Rb2CuV2O4(PO4)2 (P21/c): theory against experiment

Volume
- experiment: 14.08 Å³/atom (100 K, diffraction)
- calculated, DFT (r2SCAN): 14.2 Å³/atom
- calculated, r2SCAN+U: 14.22 Å³/atom